Calculated properties

[MS2] fcc silver: lattice constant a = 4.060 Å; vs experiment: a = 4.09 Å (fcc, 300 K, derived from recommended density)
[r²SCAN+rVV10] RbY(TeO3)2 (#62): volume = 17 Å³/atom; vs experiment: volume = 17.90 Å³/atom (298 K, diffraction)
[optB88-vdW] Re4Si7 (Cm): volume = 14 Å³/atom
[PET-MAD (a learned potential that was trained on r²SCAN), at its own relaxed structure and not DFT's] hexagonal PtPb: energy of formation = -0.3 eV/atom; vs experiment: formation enthalpy = -69 kJ/mol, or -0.36 eV per atom (give or take 0.034, by direct synthesis calorimetry)
[revPBE] NdScO3 (Pnma): elastic constant C33 = 263 GPa, elastic constant C44 = 79.5 GPa, elastic constant C66 = 94.4 GPa
[DFT (PBE)] HfAu (#129): energy of formation = -0.6 eV/atom
[r²SCANh] pyrochlore neodymium zirconate (remark: the highest polar mode's): TO phonon at Γ = 505 cm⁻¹
[revPBE+D3] D024 HfPd3: energy of formation = -0.9 eV/atom; vs experiment: formation enthalpy = -354 kJ/mol
[DFT (PBEsol)] AlB2-type lutetium diboride (#191): volume = 11 Å³/atom; vs experiment: volume = 11.26 Å³/atom (diffraction)
[B3LYP] TlAsSe2 (P21/c), on the r2SCAN+rVV10 structure (remark: it relaxed far from the starting structure): calculated band gap = 1.9 eV
[HSEsol] enargite-type copper thiophosphate: calculated band gap = 2.4 eV
[PET-OMat (a learned potential that was trained on PBE), at its own relaxed structure and not DFT's] rocksalt thorium monocarbide: energy of formation = -0.3 eV/atom; vs experiment: formation enthalpy = -125.5 kJ/mol (cubic, 298 K)
[B3LYP] zabuyelite (lithium carbonate): lattice constant a = 8.308 Å, lattice constant b = 4.969 Å, lattice constant c = 6.313 Å, cell angle β = 114.19 degrees; vs experiment: a = 8.361, b = 4.977, c = 6.196 Å (298 K, neutron powder diffraction, on the paper's own axes)
[vdW-DF2] Heusler LiPd2Ge: energy of formation = -0.5 eV/atom
[PET-OMATPES (a learned potential that was trained on r²SCAN), at its own relaxed structure and not DFT's] D88 Zr5Si3: volume = 19 Å³/atom; vs experiment: volume = 18.71 Å³/atom (diffraction)
[r²SCAN+D3] Hf5Sn3 (#193): lattice constant a = 8.371 Å, lattice constant c = 5.676 Å; vs experiment: a = 8.366, c = 5.708 Å (powder X-ray diffraction)
[HSE06, corrected for spin-orbit coupling] PbCu2O2 (C2/c): energy of formation = -0.7 eV/atom
[AM05] inverse Heusler Fe2CoGa: volume = 11 Å³/atom; vs experiment: Fe2CoGa (Fm-3m): volume = 11.99 Å³/atom (diffraction)
[OFR2] HfAu3 (#59): lattice constant a = 4.790 Å, lattice constant b = 6.025 Å, lattice constant c = 4.885 Å
[optB88-vdW] ulexite (NaCaB5O6(OH)6·5H2O): energy of formation = -1.7 eV/atom
[LAK] Ti2GaN (#194): lattice constant a = 3.021 Å, lattice constant c = 13.418 Å; vs experiment: a = 3 Å
[HSE06+D3] rocksalt europium(II) sulfide (remark: of the electrons alone, at long wavelengths): refractive index = 2.67, birefringence = 0.000; vs experiment: refractive index = 2.42 (at the 4f-5d absorption edge)
[revPBE+D3] gadolinium orthoferrite (#62): bulk modulus = 169 GPa; vs experiment: bulk modulus = 182 GPa (GdFeO3-type perovskite, isothermal, from high-pressure compression)
[DFT (PBEsol)] RbAg2SbS4 (#154): volume = 26 Å³/atom; vs experiment: volume = 26.49 Å³/atom (diffraction)
[DFT (LDA)] NiAs-type PtSn: energy of formation = -0.6 eV/atom; vs experiment: formation enthalpy = -117 kJ/mol (NiAs type, 298 K)
[r²SCANh] calcite-type iron borate (#167), on the r2SCAN+U structure: calculated least direct gap = 3.11 eV
[G₀W₀@r²SCAN] potassium trihydrogen selenite (#60), on the r2SCAN+rVV10 structure: calculated band gap = 7.6 eV; vs experiment: optical gap = 4.88 eV (single crystal, 293 K, optical absorption edge)
[HSEsol] neodymium gallate (#62): energy of formation = -2.9 eV/atom
[revPBE] rocksalt barium oxide (#225): lattice constant a = 5.623 Å; vs experiment: a = 5.53 Å (rock salt)
[r²SCAN+D4] eta-AuSn4 (#68): lattice constant a = 6.547 Å, lattice constant b = 11.798 Å, lattice constant c = 6.507 Å; vs experiment: a = 6.547, b = 11.757, c = 6.496 Å (X-ray diffraction, on the paper's own axes)
[optB86b-vdW] Na3Li(SO4)2·6H2O (#161): elastic constant C33 = 57.7 GPa, elastic constant C44 = 14.8 GPa, elastic constant C66 = 17.4 GPa
[DFT (r2SCAN)] α-calcium silicon nitride: cohesive energy = 5.52 eV per atom